crystal, space group, case, functional, remark, volume [Å³ per atom], measured
orthorhombic CSi7, Amm2, -, DFT-PBEsol, -, 17.3, -
rhombohedral WTi2MoC4, R3m, -, DFT-r2SCAN, -, 10.2, -
rhombohedral Ti3Mo3AgCu, R3, -, N12, -, 15.3, -
tetragonal Yb3LuCo8, P-4m2, -, DFT-PBEsol, doubtful, 14.3, -
cubic ZrNbAl4, F-43m, -, DFT-HSE06, -, 16.5, -
tetragonal B2NP, P-4m2, under an applied pressure of 2 GPa, DFT-r2SCAN, -, 8.6, -
orthorhombic LaBr3, Cmcm, -, rev-vdW-DF2, -, 30.9, LaBr3 (P63/m): volume 30.98 Å³/atom (diffraction)
AgCuAl2S2Te2, C2, -, PET-OMAD-S+D3(BJ) (machine-learned potential), -, 22.7, -
tetragonal Zr4AgGa, I422, under uniaxial strain of -0.8% in the [100] direction, DFT-PBEsol, -, 20.1, -
TaPt2, Cmcm, -, SG4, -, 15.8, volume 15.90 Å³/atom (diffraction)
CaAg2GeSi, I4mm, -, MACE-MPA-0 (machine-learned potential), -, 20.3, -
La2Rh, Fm-3m, -, optPBE-vdW, -, 30.1, -
monoclinic Ag2HgGeSe3Te, Cm, -, PET-OMAD-S (machine-learned potential), -, 27.1, -
monoclinic GeTiO4, Cc, (100)-plane biaxial strain: -2%, HSE12, -, 20.7, -
orthorhombic SrCaAu2P2, Imm2, -, PET-OMat-S (machine-learned potential), -, 22.5, -
trigonal BaCoIrO6, P312, -, mBEEF, -, 14.1, -